DFT-PBEsol predicts that ZrV2N3 in P-3m1 has an average volume per atom of 9.5 Å^3/atom.

DFT (LDA) gives wurtzite ZnSe in P6$_3$mc (remark: doubtful: it includes the strain energy of another functional's geometry) a ΔH$_f$ of -0.65 eV per atom. Experimentally, ZnSe (stilleite, F-43m) has a formation enthalpy of -39.1 kcal/mol, or -0.848 eV/atom (298 K).

SevenNet-0 (machine-learned potential) gives rock-salt HfN in Fm$\bar{3}$m (-2% axial strain in the [001] direction) an average volume per atom of 11.6 Å^3/atom. When unstrained HfN (Fm-3m) is measured, the volume is 11.53 Å³/atom (diffraction).

PBE+U predicts that GdCrBi$_3$ in Pbcm has a maximum atom-resolved spin moment of 6.940 μ_B.

revTPSS gives HfSnO$_4$ in P$\bar{4}$m2 (constrained to the HfTiO$_4$ lattice) a theoretical smallest direct gap of 2.651 eV.

DFT-PBE gives B2 MgAu in Pm$\bar{3}$m a ΔH$_f$ of -0.62 eV per atom.

DFT (LDA) predicts that AuPd$_9$In$_2$ in Cmmm (at 6 gigapascals) (remark: doubtful) has a density of states within about 0.4 eV of the Fermi energy of 0.796 states/eV per atom.

DFT-r2SCAN predicts that VWN$_2$ in Imm2 (-2% axial strain in the [100] direction) has a density of states within about 0.2 eV of the Fermi energy of 0.495 states/eV per atom, an average Fermi velocity of 4.156 10⁵ m/s, a strain energy per atom of 7.942 meV atom⁻¹ and a uniaxial tensile stress (negative in compression) of -13.56 GPa.

PET-OMat-S (machine-learned potential) predicts that orthorhombic Ni$_2$Ge has a ΔH$_f$ of -0.30 eV per atom. Experimentally, it has a formation enthalpy of -26.3 kcal/mol (298 K).

DFT-PBEsol gives CdHgBe$_2$S$_4$ in P3m1 (-1.5% axial strain in the [0001] direction) a lattice constant a of 3.752 Å, a length of lattice vector c of 12.56 Å, a density ρ of 4.982 g/cc, a mean nearest-neighbour (NN) spacing of 2.220 Å, a shortest Cd–neighbor distance in the first coordination shell of 2.453 Å and a largest Cd–ligand distance in the first coordination shell of 2.463 Å.

PBE0@PBE gives Li2ClF in P4/mmm a theoretical smallest direct gap of 8.679 eV.

DFT-PBEsol predicts that In$_2$NAs in P$\bar{4}$m2 has an average volume per atom of 21.1 Å^3/atom.

DFT-PBE predicts that BaSrZr$_2$S$_6$ in P$\bar{6}$m2 (at 8 gigapascals) has a change in cell volume of -12.95 %.

rev-vdW-DF2 gives BiCoO2S in Pmm2 an average volume per atom of 14.9 Å^3/atom.

DFT-PBEsol predicts that WAs2 in I4/mmm (remark: doubtful: the cell is unstable against strain in DFT) has an elastic stiffness c11 of 176.3 GPa, an elastic stiffness c12 of 76.73 GPa, an elastic stiffness c13 of 67.60 GPa, an elastic stiffness c33 of 69.01 GPa and an elastic stiffness c44 of -18.17 GPa.

DFT-PBE gives Nb2WVO8 in C2/m (remark: not the ground state) a theoretical band gap of 0.00 eV.

HSE06@PBE predicts that GaAlB$_2$N$_4$ in Amm2 has a theoretical band gap of 4.44 eV.

DFT-r2SCAN gives Hf$_6$O in P$\bar{3}$1c a lattice constant a of 5.551 Å, a length of lattice vector c of 10.19 Å, a density ρ of 13.28 g/cc, a mean nearest-neighbour (NN) spacing of 2.263 Å, a shortest O–neighbor distance in the first coordination shell of 2.263 Å and a largest O–ligand distance in the first coordination shell of 2.263 Å.

DFT-PBE gives HfNb$_4$N$_5$ in I4/m (under +4.5% shear between [001] and [100]) a density of states within about 0.2 eV of the Fermi energy of 0.322 states/eV per atom, a strain energy per atom of 6.665 meV atom⁻¹ and a τ$_{shear}$ of 4.315 GPa.

DFT-PBEsol gives CoPd$_3$Cu$_2$Sn$_6$ in P$\bar{3}$m1 (-2% axial strain in the [0001] direction) a strain energy per atom of 2.862 meV atom⁻¹ and a uniaxial tensile stress (negative in compression) of -2.811 GPa.

PET-MAD-S 1.6 (machine-learned potential) gives In$_2$CS in R3m an average volume per atom of 20.9 Å^3/atom.

rigid-ion Morse (force field) gives GeSi$_3$O$_8$ in C2/m (+0.5% (100) biaxial strain) an average volume per atom of 8.7 Å^3/atom.

r²SCAN+D3(BJ) gives PbSi$_3$C$_4$ in Pmm2 a ΔH$_f$ of 0.17 eV per atom.

PBE+D3(BJ) gives NaMgHBr$_2$ in Pmmm (at 0.5 gigapascals) a theoretical band gap of 3.72 eV.

DFT-PBEsol gives MgZnHF3 in Cmcm a theoretical band gap of 4.85 eV.

MACE-MPA-0 (machine-learned potential) predicts that β-tridymite SiO2 in P63/mmc (-1% uniaxial strain along [1-100]) has a strain energy per atom of 0.811 meV atom⁻¹ and a uniaxial tensile stress (negative in compression) of -1.492 GPa.

DFT-r2SCAN predicts that MnFeGa in P63/mmc has a net magnetic moment μ of 1.95 Bohr magnetons per atom.

DFT (LDA) predicts that NbWAl$_{10}$ in P312 (-0.75% (0001) biaxial strain) has a theoretical band gap of 0.00 eV.

PET-MAD-S 1.6 (machine-learned potential) gives Pb$_2$ZrTiO$_6$ in Pmm2 (-2.4% (010) biaxial strain) a strain energy per atom of 10.77 meV atom⁻¹ and an average in-plane normal stress (+ tensile, − compressive) of -5.549 GPa.

DFT-PBE predicts that MgHfAgTl in F$\bar{4}$3m has a ΔH$_f$ of 0.05 eV per atom.

SevenNet-l3i5 (machine-learned potential) predicts that delta-NbN has an average volume per atom of 11.0 Å^3/atom. Experimentally, it has a volume of 10.47 Å³/atom (diffraction).

DFT-PBEsol gives SrAuMnAs$_2$ in I$\bar{4}$m2 a net magnetic moment μ of 0.80 Bohr magnetons per atom.